{"formula": "In3GaTe2Se2", "sg": "#156", "xc": "PBE+D3(BJ)", "cell volume per atom [A^3/atom]": 31}
{"formula": "InAlN2", "sg": "#12", "xc": "PET-MAD-S 1.6 (machine-learned potential)", "cell volume per atom [A^3/atom]": 11}
{"formula": "rubidium hexafluoromanganate(IV)", "sg": "#225", "lab value": "volume 16.64 Å³/atom (diffraction)", "xc": "MACE-MPA-0 (machine-learned potential)", "cell volume per atom [A^3/atom]": 18}
{"formula": "Na4SSe", "sg": "#123", "case": "-2% equibiaxial strain in (001)", "xc": "GGA-PBEsol", "cell volume per atom [A^3/atom]": 24}
{"formula": "Al2PAs", "sg": "P3m1", "case": "at 1.5 GPa", "xc": "GFN1-xTB (tight binding)", "cell volume per atom [A^3/atom]": 21}
{"formula": "NiPt", "sg": "#187", "xc": "r²SCAN", "cell volume per atom [A^3/atom]": 13}
{"formula": "silica", "sg": "#180", "lab value": "volume 13.23 Å³/atom (diffraction)", "xc": "r²SCAN", "cell volume per atom [A^3/atom]": 14}
{"formula": "WC-type vanadium nitride", "lab value": "VN (Fm-3m): volume 8.77 Å³/atom (diffraction)", "xc": "GGA-PBE", "cell volume per atom [A^3/atom]": 9}
{"formula": "Li4Cd2HfGeS8", "sg": "#6", "case": "pressurized to 0.5 GPa", "xc": "GGA-PBEsol", "cell volume per atom [A^3/atom]": 21}
{"formula": "Na2YTe2F", "sg": "#65", "xc": "GGA-PBEsol", "cell volume per atom [A^3/atom]": 28}
{"formula": "GaAlN2", "sg": "P3m1", "xc": "LDA", "cell volume per atom [A^3/atom]": 11}
{"formula": "Sn2Ge3Si3", "sg": "#8", "case": "+1% strain applied along the [100] axis", "xc": "GGA-PBE", "cell volume per atom [A^3/atom]": 25}